Ge7SiC4 (space group P3m1) by PBEsol => heat of formation 0.57 eV per atom
Hf2Co2Pt (space group P4/mbm) by r²SCAN => density of states within about 0.2 eV of the Fermi energy 0.629 states/eV per atom, DOS spin polarization near EF 6.46 %, Hill shear modulus 66.00 GPa, Young's modulus (Voigt–Reuss–Hill average) 176.0 GPa, C11 255.7 GPa, C12 142.1 GPa
HfPt2S2Se4 (space group P3m1), -2.4% biaxial strain in the (0001) plane, other dimensions held by HSE06+D3 => calculated VBM–CBM gap 0.68 eV
BaCaAl4Se4Te4 (space group C222) by N12 => heat of formation -0.91 eV per atom
Cd2Hg4S3Se3 (space group Cm), -0.8% biaxial strain in the (100) plane by Stillinger-Weber (force field) => strain-induced change in total energy 0.909 meV/atom, mean in-plane normal stress in the tension-positive convention -0.677 GPa
Y3Lu3Zn2N2 (space group R-3m) by HSE06 => density of states within about 0.4 eV of the Fermi energy 0.528 states/eV per atom
VCoGe (space group F-43m) by r²SCAN => longitudinal acoustic velocity (polycrystalline average) 6.639 km s⁻¹, speed of sound (shear waves, polycrystal) 3.674 km s⁻¹, Debye temperature derived from elastic moduli 510.1 K
WMoO6 (space group R3m) by mTASK => calculated VBM–CBM gap 2.94 eV
TlAlO2 (space group Ima2) by PBEsol => calculated minimum direct band gap 2.661 eV
Rb2MnBr4 (space group Fmmm), +1% uniaxial strain along [001] by PBEsol+DMFT => long-time d-shell moment in the paramagnet (maximum over sites) 4.854 μ_B, maximum short-time (τ = 0) d-shell moment 4.868 μ_B
scheelite-type lutetium orthovanadate by B1WC => calculated minimum direct band gap 3.976 eV; vs experimental value: LuVO4 (I41/amd): optical gap = 3.76 eV (at an unstated temperature, by optical absorption, on a single crystal)
CeAu2Ga2 (space group I4/mmm) by HSE06 => density of states within about 0.2 eV of the Fermi energy 0.388 states/eV per atom, DOS spin polarization near EF -1.17 %, largest on-site spin moment 0.976 μ_B
NpTe2 (space group P4/nmm) by WC => density of states within about 0.2 eV of the Fermi energy 2.433 states/eV per atom, DOS spin polarization near EF 92.74 %, largest on-site spin moment 3.756 μ_B
Mg6O5Se (space group C2/m) by HSE06 => crystal density 3.782 g cm⁻³, average distance from each atom to its closest neighbor 2.059 Å, unit cell dimension a 5.481 Å, lattice constant b 9.545 Å, unit cell dimension c 5.427 Å, interaxial angle β in the conventional cell 109.5 degrees
CaZn (space group Cmcm) by TPSS => calculated VBM–CBM gap 0.00 eV
Ta2WSnS8 (space group Cm), at 4 GPa by rev-vdW-DF2 => density of states within about 0.4 eV of the Fermi energy 0.383 states/eV per atom
Sc2CoGaGe (space group C2/m) by SG4 => density of states within about 0.2 eV of the Fermi energy 0.681 states/eV per atom
Cd3GeTe4 (space group Pm-3m) by PBEsol (remark: without LO-TO splitting) => maximum zone-center phonon frequency (no LO-TO splitting) 130 cm-1
WRu4Ag3 (space group I4/mmm) by optB88-vdW => density of states within about 0.2 eV of the Fermi energy 1.279 states/eV per atom
GeSi3C3 (space group R3m), at 10 GPa by r²SCAN => density of states within about 0.4 eV of the Fermi energy 0.180 states/eV per atom
Pb3HfMn2O9 (space group P-3m1) by SevenNet-l3i5 (machine-learned potential) (remark: without LO-TO splitting) => maximum zone-center phonon frequency (no LO-TO splitting) 766 cm-1
Au9AgIn2 (space group P4/mmm) by PBEsol => cell volume per atom 17.6 Å3/atom
Sn3Zn3Se5Te (space group P3m1) by SCAN => cell volume per atom 29.9 Å3/atom
WVS4 (space group R3m) by r²SCAN+D3(BJ) (remark: doubtful: it includes the strain energy of another functional's geometry) => heat of formation -1.04 eV per atom
TaV2Ni6Zn3 (space group Cmmm) by HISS+SOC => density of states within about 0.4 eV of the Fermi energy 0.351 states/eV per atom
Na5InF8 (space group R-3m), started as R-3m by WC (remark: doubtful: it includes the strain energy of another functional's geometry) => heat of formation -2.68 eV per atom
HfTi3P2 (space group I4mm) by PET-OMat-S (machine-learned potential) => Hill shear modulus 87.72 GPa, Young's modulus (Voigt–Reuss–Hill average) 220.1 GPa, C11 236.1 GPa, C12 117.3 GPa, C13 85.60 GPa, C33 295.1 GPa
RhSn2 (space group Fm-3m) by BEEF-vdW (remark: doubtful: it includes the strain energy of another functional's geometry) => relative energy vs. the Fddd polymorph -40.53 meV/atom
C3H3BrO2 (space group Cmc21), at 1 GPa by r²SCAN+rVV10 => strong-absorption onset (α = 10 μm⁻¹) 3.229 eV, reflectance (589 nm) 11.30 %, optical constant n at 589 nm 2.013, absorption index k at 589 nm 0.000, optical constant n at 193 nm 1.704, absorption index k at 193 nm 0.930
Fe2CoAl2Ga2 (space group Fmmm), -3% biaxial strain in the (001) plane by r²SCAN-L => calculated VBM–CBM gap 0.00 eV
wurtzite-stannite Cu2CdGeS4 (space group Pmn21) by sX-LDA => calculated minimum direct band gap 1.817 eV; vs experimental value: band gap = 2.05 eV (orthorhombic)
Hf2Pt3Cu3 (space group Pmmm), at 4.5 GPa by PBEsol => density of states within about 0.2 eV of the Fermi energy 0.701 states/eV per atom